Computed values

- PdAg [P3m1, No. 156]: WC density of states within about 0.2 eV of the Fermi level 0.783 states/eV per atom, mean Fermi velocity 4.112 10⁵ m/s
- L10 PdMn, ε = +3% along [001], all other strain components zero: rSCAN calculated band gap 0.00 eV
- HfZr2ScGa4Sb4 [Imm2]: rSCAN (remark: doubtful: it includes the strain energy of another functional's geometry) energy of formation -0.48 eV per atom
- rhombohedral BiFeO3 [R3c], -1% biaxial strain in the (10-10) plane: r2SCAN net moment 0.00 μB per atom [lab value: BiFeO3 (perovskite): saturation moment per atom = 0.01 μB (in a saturating field, 5 K, weak ferromagnetism of canted antiferromagnet, epitaxial film, SQUID magnetometry)]
- ZnHg4Se2Te3 [R3m, No. 160], -1% (11-20) biaxial strain: rev-vdW-DF2 volume 32.7 Å³ per atom
- RhTa [Pnma, No. 62]: r2SCAN electron-phonon coupling constant λ 0.319, electrons' mean free path at 300 K 5.923 nm
- Al2InAsSb2 [P3m1, No. 156]: r2SCAN (remark: doubtful: the gap is so narrow that the bands may be inverted) hole mass (harmonic mean over directions) 0.137 m_e
- AuPtScMg [F-43m, No. 216]: PET-MAD-S 1.6 (machine-learned potential) longitudinal speed of sound in a polycrystal 3.587 km/s, transverse speed of sound in a polycrystal 1.663 km/s, elastic Debye temperature 214.3 K
- TaNbWMo [P4mm]: r2SCAN volume 16.7 Å³ per atom
- CuScCl4 [I-4]: vdW-DF-cx mean electron mass 2.54 electron masses
- Nb2Pt [P4/nmm]: r2SCAN density 12.24 g/cm³, mean distance to the nearest neighbour 2.740 Å, lattice constant a 3.354 Å, lattice constant c 9.188 Å, mean distance from the Pt site to its 14 nearest neighbours 2.979 Å
- Al4Pd3Ir [P4/mmm, No. 123]: r2SCAN density of states within about 0.2 eV of the Fermi level 0.263 states/eV per atom
- LaGe2TaO8 [I-4, No. 82]: r2SCAN (remark: doubtful) lattice thermal conductivity along the c axis at 300 K 1.828 W/(m K)
- ZnHgSSe [R3m, No. 160], -1.5% (0001) biaxial strain: r2SCAN lattice constant a 4.009 Å, lattice constant c 41.12 Å, density 6.563 g/cm³, mean distance to the nearest neighbour 2.457 Å, shortest distance from Hg to its first shell of neighbours 2.497 Å, longest distance from Hg to its first shell of neighbours 2.624 Å
- Zn4CuPtLa2 [Amm2, No. 38]: r2SCAN calculated band gap 0.00 eV
- MnNb2Ta2 [Fmmm, No. 69]: LDA density of states within about 0.4 eV of the Fermi level 0.912 states/eV per atom
- Al2Fe3Si [P4/mmm, No. 123]: r2SCAN density of states within about 0.2 eV of the Fermi level 0.628 states/eV per atom, spin polarisation near the Fermi level 9.34 %, largest spin moment on one atom 2.563 μB
- ZnCuAgSiSe4 [I-4, No. 82]: SCAN0 calculated band gap 2.37 eV
- Mn3Ru [Pm-3m]: LDA (remark: doubtful) energy of formation 0.06 eV per atom
- Ru3AgYb2Si4 [C222, No. 21]: PET-OMat-S (machine-learned potential) bulk modulus 144 GPa
- InSb [Cmcm, No. 63], +2.4% (010) biaxial strain: r2SCAN (remark: without LO-TO splitting) top optical phonon 155 cm⁻¹ [lab value: unstrained InSb (zincblende, F-43m): highest zone-centre phonon = 179.6 cm⁻¹ (300 K, polarized micro-Raman)]
- Ni4PdMn [F-43m, No. 216]: r2SCAN (remark: doubtful) volume 12.0 Å³ per atom
- 1T-PdSe2, +2% uniaxial strain parallel to [0001]: PBEsol volume 19.4 Å³ per atom [lab value: unstrained PdSe2 (Pbca): volume = 21.20 Å³/atom (diffraction)]
- TiNbMoCu [F-43m], +1% biaxial strain in the (001) plane, other dimensions held: HSEsol calculated band gap 0.00 eV
- Pb2CdSn2S5 [R-3m]: PET-OMat-S (machine-learned potential) volume 24.9 Å³ per atom
- V2Rh3 [Immm]: HSE06 elastic Debye temperature 439.0 K
- HgMgTeSe [Cm, No. 8]: PET-MAD-S 1.6 (machine-learned potential) lowest optical phonon at the zone centre (negative if imaginary) 20.28 cm⁻¹
- BaNaSb [F-43m, No. 216]: PBEsol (remark: without LO-TO splitting) top optical phonon 129 cm⁻¹
- CoFePt2 [I-4m2]: r2SCAN (remark: not the ground state) volume 13.7 Å³ per atom
- InAlAsBi [P222_1, No. 17], in the unit cell of InAlAsSb: PBEsol (remark: without LO-TO splitting) top optical phonon 338 cm⁻¹
- Al2Au2Se3S [Pm, No. 6]: LDA (VWN) calculated smallest direct gap 1.800 eV
- PbSnZn2Sb4 [I-4, No. 82]: optPBE-vdW volume 34.0 Å³ per atom